First-principles data

| formula | space group | functional | remark | result | measured |
|---|---|---|---|---|---|
| full-Heusler Ru2CrGe | - | r2SCAN | - | maximum local moment m_max 2.34 μ_B; volume magnetization μ0M 0.00 T; FM stabilisation energy against the most favourable competing order -62 meV per magnetic atom | ordered moment 1.45 μB (powder, for Cr, 5 K, neutron diffraction) |
| Sr2MgReO6 | C2/m | PBE | - | maximum local moment m_max 0.44 μ_B; volume magnetization μ0M 0.09 T; modulus of the electron spin polarization P(EF) 95 %; FM stabilisation energy against the most favourable competing order 14 meV per magnetic atom | - |
| Ba3Ti2Tc2O11 | Pm, #6 | r2SCAN+U | - | maximum local moment m_max 1.13 μ_B; volume magnetization μ0M 0.00 T; FM stabilisation energy against the most favourable competing order -249 meV per magnetic atom | - |
| MnTi(BO3)2 | R-3 | r2SCAN+U | the magnetic order is undecided | maximum local moment m_max 4.31 μ_B; volume magnetization μ0M 0.00 T; FM stabilisation energy against the most favourable competing order 0.0 meV per magnetic atom | - |
| MnNiRuGa | F-43m, #216 | r2SCAN+rVV10 | - | maximum local moment m_max 3.43 μ_B; volume magnetization μ0M 0.95 T; modulus of the electron spin polarization P(EF) 64 %; FM stabilisation energy against the most favourable competing order 35 meV per magnetic atom | - |
| Cs2CaVI6 | Fm-3m, #225 | PBE | - | maximum local moment m_max 2.63 μ_B; volume magnetization μ0M 0.00 T; FM stabilisation energy against the most favourable competing order -3 meV per magnetic atom | - |
| Pt5CrO12 | P2/m, #10 | r2SCAN | - | maximum local moment m_max 2.17 μ_B; volume magnetization μ0M 0.08 T; modulus of the electron spin polarization P(EF) 77 %; FM stabilisation energy against the most favourable competing order 5 meV per magnetic atom | - |
| AgNiF6 | P-1, #2 | r2SCAN+U | - | maximum local moment m_max 1.04 μ_B; volume magnetization μ0M 0.00 T | - |
| Ti3NiAl5 | Imma, #74 | r2SCAN | - | maximum local moment m_max 0.56 μ_B; volume magnetization μ0M 0.19 T; modulus of the electron spin polarization P(EF) 32 %; FM stabilisation energy against the most favourable competing order 6 meV per magnetic atom | - |
| NaCrTiO4 | P2/c, #13 | r2SCAN | - | maximum local moment m_max 2.35 μ_B; volume magnetization μ0M 0.00 T; FM stabilisation energy against the most favourable competing order -17 meV per magnetic atom | - |
| BaSmFe2O5 | P4/mmm, #123 | HSE06 | 4f moments left out | maximum local moment m_max 3.75 μ_B; volume magnetization μ0M 0.00 T | - |
| CaLaCrO4 | Aem2, #39 | PBE | - | maximum local moment m_max 2.17 μ_B; volume magnetization μ0M 0.00 T; FM stabilisation energy against the most favourable competing order -141 meV per magnetic atom | - |
| LiMnTe2 | I-42d, #122 | PBE | - | maximum local moment m_max 3.78 μ_B; volume magnetization μ0M 0.38 T; modulus of the electron spin polarization P(EF) 100 %; FM stabilisation energy against the most favourable competing order 63 meV per magnetic atom | - |
| Mg3NiO4 | I4/mmm | r2SCAN+U | - | maximum local moment m_max 1.66 μ_B; volume magnetization μ0M 0.00 T; FM stabilisation energy against the most favourable competing order -93 meV per magnetic atom | - |
| Co3FeSe8 | R-3, #148 | r2SCAN | - | maximum local moment m_max 1.14 μ_B; volume magnetization μ0M 0.17 T; modulus of the electron spin polarization P(EF) 99 %; FM stabilisation energy against the most favourable competing order 78 meV per magnetic atom | - |
| K2CoI2Br2 | P-4 | r2SCAN+U | the magnetic order is undecided | maximum local moment m_max 2.62 μ_B; volume magnetization μ0M 0.11 T; FM stabilisation energy against the most favourable competing order 0.0 meV per magnetic atom | - |